r2SCAN meta-GGA predicts that Na5Hf2F13 (space group C2/m) has an atomic volume of 13.0 Å³/atom. As measured, it has a volume of 13.40 Å³/atom (293 K, diffraction).